Simulation summary

Crystal & Symmetry & Theory & Volume [Å³/atom] & experimental value \\
\hline
Co3PtPd8Ni4 & R3m, rhombohedral & EAM (force field) & 13.4 & - \\
La3YAl4O12 & Im-3m, cubic & SevenNet-0+D3(BJ) (machine-learned potential) & 10.6 & - \\
Al3FeCo & Cm, monoclinic & PBE & 12.8 & - \\
SnS2 & Fd-3m, cubic & PET-OMat-S (machine-learned potential) & 24.2 & - \\
TiC2O6 & C222, orthorhombic & PBE & 11.7 & - \\
ZrTiSi2O8 & Pm, monoclinic & PBEsol & 18.8 & - \\
tetragonal WO3 & P4/nmm, tetragonal & r2SCAN & 14.0 & volume = 13.83 Å³/atom (diffraction) \\
ordered Sb2Se1.5S1.5 & C2/m, monoclinic & PBEsol+D3 & 24.7 & - \\
CdI2-type PtO2 & - & PET-MAD-S 1.6+D3(BJ) (machine-learned potential) & 11.5 & - \\
2H epsilon-GaSe & - & LDA & 23.5 & volume = 24.14 Å³/atom (diffraction) \\
TaSbO5 & Pm, monoclinic & PBEsol & 13.8 & - \\
ordered Ta0.5Nb0.5C & R-3m, rhombohedral & SevenNet-l3i5 (machine-learned potential) & 11.3 & - \\
Pd6BiSb3Se4 & Cm & PET-OMAD-S (machine-learned potential) & 20.4 & - \\
Hf3CoRu2B3 & Amm2, orthorhombic & LDA & 12.0 & - \\
Al3Ga2As3Sb2 & R3m, rhombohedral & MACE-MPA-0 (machine-learned potential) & 25.9 & - \\
TaNbO5 & P21/m, monoclinic & PBE & 14.2 & - \\